Simulation summary

* ordered Ga0.5Al0.5P0.5As0.5 [Pmm2], (001)-plane biaxial strain: +1%, cell clamped out of plane: PBEsol mean nearest-neighbor separation 2.415 Å, smallest first-neighbour distance of phosphorus 2.395 Å, maximum first-shell bond length around phosphorus 2.397 Å
* TiZrCN [R3m]: TPSS calculated VBM–CBM gap 0.0 eV
* body-centered cubic V: PBEsol crystal density 6.533 g cm⁻³, mean nearest-neighbor separation 2.562 Å, lattice parameter along the a axis 2.959 Å, average nearest-neighbor distance at the 8-coordinate V site 2.562 Å [experimental value: density 6.1 g/cm³ (293 K), a = 3.03 Å (bcc)]
* natroxalate (NaCO2), +0.5% axial strain in the [010] direction: PBEsol maximum first-shell bond length around sodium 2.524 Å, mean transverse strain ε_trans -0.199 %
* Pb2FeTaO6 [P4/mmm]: PBEsol (remark: doubtful: the average over energy may be far from the value at the Fermi level itself, and can even change the other way) electronic DOS in a window of about ±0.2 eV centered on the Fermi energy 0.264 states/eV per atom, spin polarization P close to the Fermi level -51.17 %
* GeTe [P63/mmc]: SevenNet-0 (machine-learned potential) ΔE relative to the B1 phase 41.14 meV atom⁻¹
* wurtzite InP [P63mc]: PBE crystal density 4.581 g cm⁻³, mean nearest-neighbor separation 2.577 Å, lattice parameter along the a axis 4.206 Å, unit-cell edge length c 6.901 Å, average nearest-neighbor distance at the 4-coordinate In site 2.580 Å [experimental value: InP (F-43m): density 4.79 g/cm³ (theoretical density); InP (P63mc): a = 4.142, c = 6.801 Å (nanostructure, X-ray diffraction)]
* Hf3TiSe8 [C2/m]: r2SCAN+D3(BJ) smallest first-neighbour distance of titanium 2.582 Å, maximum first-shell bond length around titanium 2.586 Å
* ordered Zr0.5Ti0.5O2 [Cmmm], -0.8% biaxial strain parallel to (100): PBE calculated VBM–CBM gap 2.2 eV [experimental value: unstrained Zr0.5Ti0.5O2 (alloy, Pbcn): band gap 3.65 eV (diffuse reflectance at room temperature)]
* SrPd2As2 [I4/mmm], +1% biaxial strain in the (001) plane: PET-OMat-S (machine-learned potential) strain energy 1.290 meV atom⁻¹, average in-plane stress (tensile positive) 0.996 GPa
* ordered Mg0.5Zn0.5O [P3m1], +1.2% biaxial strain parallel to (0001): PBE lattice parameter along the a axis 3.337 Å, unit-cell edge length c 10.29 Å, crystal density 4.072 g cm⁻³, mean nearest-neighbor separation 2.006 Å, smallest first-neighbour distance of zinc 2.009 Å, maximum first-shell bond length around zinc 2.024 Å
* GeSc2SeTe3 [Imm2], uniaxial [010] strain of +1.6%, laterally clamped: PBE strain energy 2.480 meV atom⁻¹, uniaxial stress (tension positive) 1.699 GPa